Simulation summary

| crystal | symmetry | case | observed | theory | remark | result |
|---|---|---|---|---|---|---|
| zinc-blende CuCl | F-43m, #216 | - | formation enthalpy = -137.2 kJ/mol (nantokite, 298 K) | r²SCAN | - | E_form -0.6 eV atom⁻¹ |
| Ga2NiSc2 | Amm2, #38 | (100) slab, without spin polarization | - | r²SCAN | - | electron work function 2.8 eV |
| SnSc2 | Cmcm, #63 | - | - | a learned potential, on a structure that the potential relaxed and DFT didn't | - | volume after relaxation with a machine-learning interatomic potential instead of DFT 22.40 Å^3/atom; E_f (MLIP energy and geometry, not DFT-relaxed) -0.584 eV atom⁻¹; MLIP energy above competing phases (MLIP-relaxed structure, no DFT relaxation) 98 meV per atom |
| cubic Sc2O3 | Ia-3 | - | optical gap = 5.65 eV (polycrystal, Tauc analysis of the UV absorption edge) | HSE06 | - | calculated smallest direct band-gap energy E_g,dir 5.69 eV |
| Li2KRbO2 | P4/nmm, #129 | (001) slab | - | r2SCAN+rVV10 | - | IE (semilocal DFT) 1.34 eV; electron affinity χ from a semilocal functional -1.65 eV |
| AlSc2C MAX phase | - | (10-10) slab | - | PBEsol | - | electron work function 2.8 eV |
| Sc3InZr2N6 | P-3m1 | - | - | r²SCAN | - | calculated smallest direct band-gap energy E_g,dir 1.07 eV |
| OsRe2MoZr2 | Cmcm, #63 | - | - | r²SCAN | - | bulk modulus B_0 250 GPa |
| SnBr2F2 | I4/mmm, #139 | - | - | rev-vdW-DF2 | - | atomic volume 26 Å^3/atom |
| Ti14V8SiCH3Se42 | R3, #146 | - | - | r2SCAN+rVV10 | the magnetic order is undecided | net magnetization 0.1 μB per atom |
| NbNaO3 | Pnma, #62 | - | NbNaO3 (Pbcm): band gap = 3.4 eV (photoconductivity) | HSE06 | - | calculated band gap 3.4 eV |
| Ti4Si2C3 | P-3m1, #164 | - | - | r²SCAN | - | net magnetization 0.0 μB per atom |